DFT results

| Compound | Space group | Case | experiment | Functional | Remark | Result |
|---|---|---|---|---|---|---|
| tetragonal GeSc2Se2Te2 | I-4m2 | uniaxially strained by +2.25% along [100], zero transverse strain | - | DFT-PBE | - | strain energy per atom 4.395 meV per atom; σ (uniaxial, tension positive) 2.453 GPa |
| trigonal Ga4TeSe2S | P3m1 | - | - | SevenNet-l3i5+D3(BJ) (machine-learned potential) | without LO-TO splitting | highest-frequency Γ mode without LO–TO splitting 286 cm-1 |
| tetragonal SiC | I-4m2 | - | - | PBE+D3(BJ)-ATM | - | electronic density of states near the Fermi level (within about 0.2 eV) 0.214 states/eV per atom |
| ε-CoSi | - | - | melting point 1733 K | DFT-r2SCAN | - | temperature of fusion (T_fus) 1900 K |
| Cd5HgS6 | P3m1 | +3.38% shear strain between [0001] and [11-20] | - | DFT-PBEsol | - | directional harmonic mean hole mass ⟨1/mh*⟩⁻¹ 0.268 mₑ; strain energy per atom 1.305 meV per atom; shear stress 0.495 GPa |
| GeSe2 | P-3m1 | - | - | DFT (LDA) | - | V/N 21.3 A^3/atom |
| HfVS4 | - | sheet | - | DFT-PBEsol | - | ΔEf -1.17 eV atom⁻¹ |
| cubic NbC | - | external pressure of 4.5 GPa | NbC (Fm-3m) at ambient pressure: zone-centre TO phonon 17 THz, or 567 cm⁻¹ (zone-centre optical mode, TO and LO not distinguished) | CHGNet 0.3.0 (machine-learned potential) | without LO-TO splitting | highest-frequency Γ mode without LO–TO splitting 166 cm-1 |
| monoclinic GeSi7 | Pm | - | - | DFT-r2SCAN | - | unit-cell edge length a 6.369 Å; b 3.850 Å; cell parameter along the c axis 6.667 Å; ρ_calc 2.735 g/cc; average nearest-neighbor distance 2.357 Å; β (conventional cell) 90.00 deg |
| anatase-type SnO2 | - | - | - | DFT-PBEsol | doubtful | directional harmonic mean hole mass ⟨1/mh*⟩⁻¹ 3.866 mₑ |
| tetragonal TiH2 | - | (110) plane strained biaxially by +1% | unstrained TiH2 (I4/mmm): volume 7.25 Å³/atom (diffraction) | DFT-r2SCAN | - | V/N 7.1 A^3/atom |
| YSi2TaO8 | I-4m2 | -2% uniaxial strain along [100] | - | DFT-r2SCAN | - | theoretical lowest direct bandgap 3.992 eV |
| tetragonal ScTaO4 | P-4m2 | - | - | MACE-MPA-0+D3(BJ) (machine-learned potential) | without LO-TO splitting | highest-frequency Γ mode without LO–TO splitting 661 cm-1 |
| monoclinic MgMnCo2Ag2 | P21/m | - | - | SevenNet-l3i5 (machine-learned potential) | - | ΔEf 0.08 eV atom⁻¹ |
| orthorhombic LiAlF4 | Cmmm | - | - | DFT-PBEsol | without LO-TO splitting | highest-frequency Γ mode without LO–TO splitting 687 cm-1 |
| tetragonal NbO2 | P42/mnm | lattice parameters set to VO2 values | - | RPBE | - | electronic density of states near the Fermi level (within about 0.2 eV) 0.523 states/eV per atom |